Q: What does AM05 give for Ba3ZrSn2O9 (P-3m1)?
A: The computed widest gap near the Fermi level is 2.611 eV and the computed gap between filled and empty levels is 2.611 eV.

Q: What does HSE06@PBE give for a neutral Cl-on-S antisite in Na6S2O8FCl (Fm-3m) (36-atom cell)?
A: The computed widest gap near the Fermi level is 3.914 eV, the computed gap between filled and empty levels is 1.975 eV, the net spin moment of the cell is 1 μB and the largest spin moment on one atom is 0.137 μB.

Task: estimate the PBE+U result for cubic gallium nitride.
Answer: computed widest gap near the Fermi level 1.541 eV and computed gap between filled and empty levels 1.541 eV
Experiment gives it a band gap of 3.3 eV (zincblende, direct).

Task: estimate the LAK result for gallium(II) sulfide (#166).
Answer: computed widest gap near the Fermi level 2.296 eV and computed gap between filled and empty levels 2.296 eV
Measurements on GaS (3-layer polytype, R-3m) find a band gap of 2.55 eV (film, room-temperature photoluminescence).

Q: What does PBE+D3(BJ) give for ordered In0.5Ga0.5S0.125Se0.875 (#6)?
A: The computed widest gap near the Fermi level is 0.440 eV and the computed gap between filled and empty levels is 0.440 eV.

Q: What does GGA-PBEsol give for N substituting for O (site 1 of 4) in GeSiO4 (P21) (1 in 16)?
A: The computed widest gap near the Fermi level is 2.634 eV and the computed gap between filled and empty levels is 0.913 eV.

Q: What does PBE+D3(BJ) give for a mercury substitutional on indium in ordered In0.5Ga0.5Se0.5Te0.5 (#160) ((0001) biaxial strain ε∥ = -2.4% (ordered-cell indexing), 25% Hg)?
A: The computed widest gap near the Fermi level is 0.480 eV and the computed gap between filled and empty levels is 0.000 eV.

Task: estimate the GGA-PBE result for LuScTa2O8 (#3).
Answer: computed widest gap near the Fermi level 4.259 eV and computed gap between filled and empty levels 4.259 eV

Q: What does r²SCAN give for a niobium substitutional on tellurium in Li2ZrTeO6 (#146) (sublattice concentration 1/4)?
A: The computed widest gap near the Fermi level is 3.579 eV and the computed gap between filled and empty levels is 0.000 eV.
Experiment gives undoped Li2ZrTeO6 (R3) a band gap of 4.06 eV.

Q: What does PBEsol0 give for ordered In0.6Ga0.4As (#8)?
A: The computed widest gap near the Fermi level is 0.303 eV and the computed gap between filled and empty levels is 0.303 eV.

Task: estimate the GGA-PBE result for Ti substituting for Bi (site 2 of 2) in a sheet of GeBi2Te4 (1 in 8).
Answer: computed widest gap near the Fermi level 0.328 eV and computed gap between filled and empty levels 0.026 eV

Q: What does HSE03 give for ordered PbHf0.2Ti0.8O3 (#8)?
A: The computed widest gap near the Fermi level is 2.893 eV and the computed gap between filled and empty levels is 2.893 eV.

Task: estimate the DFT-LDA result for a tin substitutional on indium in ordered Al0.5InGa0.5O3 (#187) (sublattice concentration 1/6).
Answer: computed widest gap near the Fermi level 1.211 eV and computed gap between filled and empty levels 0.000 eV

Q: What does MS2 give for Ga3AsSb2 (Cm)?
A: The computed widest gap near the Fermi level is 0.252 eV and the computed gap between filled and empty levels is 0.252 eV.

Task: estimate the HSE06@PBE result for a neutral Zn interstitial in Ba2ZnO3 (C2/c) (24-atom cell).
Answer: computed widest gap near the Fermi level 2.734 eV and computed gap between filled and empty levels 2.734 eV

Q: What does r2SCANh give for SbOBr (P4/nmm)?
A: The computed widest gap near the Fermi level is 2.351 eV and the computed gap between filled and empty levels is 2.351 eV.